When the (110) surface of tetragonal Mo2Co2Ni [I4/mmm] (3.7 Å thick layer) is calculated with GGA-PBEsol, the net magnetic moment is 0.7 μB/atom.
We ran GGA-PBEsol on a (110)-oriented film of TiAu (thickness ~7 Å, Pd replacing the outermost Au atoms) and found that its net magnetic moment is 0.3 μB/atom.
We ran GGA-PBE on the (11-20) surface of trigonal EuSnN2 [P3m1] (3.8 Å thick layer) and found that its net magnetic moment is 1.6 μB/atom.
We ran GGA-PBEsol on tetragonal LaMnAs [P4/nmm] and found that its net magnetic moment is 0.3 μB/atom.
When BaSrRhO4 [I4mm] is calculated with r2SCAN+rVV10, the net magnetic moment is 0.1 μB/atom.
When the (110) surface of cubic Cs2NaFeF6 [Fm-3m] (12.3 Å thick layer) is calculated with LDA+U, the net magnetic moment is 0.5 μB/atom.
When the (110) surface of cubic WFe2Al [Fm-3m] (8.3 Å thick layer) is calculated with GGA-PBE (remark: not the ground state), the net magnetic moment is 0.2 μB/atom.
When tetrataenite (FeNi) is calculated with vdW-DF-cx, the net magnetic moment is 1.6 μB/atom. As measured, FeNi (alloy, Fm-3m) has a saturation moment per atom of 1.64 μB (magnetic induction).
We ran GGA-PBEsol on TiNiSi-type MnCoSi and found that its net magnetic moment is 1.1 μB/atom.
We ran GGA-PBEsol on the (110) surface of tetragonal Fe2CoNi [P4/mmm] (4.1 Å thick layer) and found that its net magnetic moment is 2.0 μB/atom.
When a sheet of tolbachite (CuCl2) [C2/m] (2 layers) is calculated with PBE0, the net magnetic moment is 0.3 μB/atom.
We ran GGA-PBEsol on orthorhombic TaVTi2O8 [Immm] and found that its net magnetic moment is 0.2 μB/atom.
We ran GGA-PBE on RbFe2As2 [I4/mmm] and found that its net magnetic moment is 0.3 μB/atom.
We ran GGA-PBE on the (100) surface of tetragonal Ni3Fe [I4/mmm] (7.1 Å thick layer) and found that its net magnetic moment is 1.2 μB/atom.
When the (100) surface of tetragonal YTiSi [P4/nmm] (8.1 Å thick layer) is calculated with BLYP (remark: doubtful), the net magnetic moment is 0.2 μB/atom.
We ran LDA on a (10-10)-oriented film of titanium monosulfide (TiS) (thickness ~8 Å, Te replacing the outermost S atoms) and found that its net magnetic moment is 0.0 μB/atom.
We ran GGA-PBEsol on rutile VO2 [P42/mnm] and found that its net magnetic moment is 0.3 μB/atom.
We ran r²SCAN on the (010) surface of monoclinic CoAuSe4 [P2_1/c] (12.0 Å thick layer) and found that its net magnetic moment is 0.2 μB/atom.
We ran GGA-PBEsol on the (11-20) surface of rhombohedral CdCoTe2 [R3m] (6.4 Å thick layer) (remark: not the ground state; doubtful) and found that its net magnetic moment is 0.6 μB/atom.
When the (110) surface of CoPdNi [I4mm] (3.7 Å film) is calculated with GGA-PBE, the net magnetic moment is 1.0 μB/atom.
We ran RPBE on the (110) surface of orthorhombic CoPd2Ni [Pmm2] (6.4 Å thick layer) and found that its net magnetic moment is 0.9 μB/atom.
We ran vdW-DF-cx on tetragonal V2MnCo [P4/mmm] and found that its net magnetic moment is 0.4 μB/atom.
We ran r²SCAN on fcc nickel and found that its net magnetic moment is 0.7 μB/atom. When it is measured, the saturation moment per atom is 0.606 μB (fcc, 0 K).
When a 2D form of CdCl2-type cobalt chloride [R-3m] (5 ML) is calculated with r2SCAN+rVV10, the net magnetic moment is 1.0 μB/atom.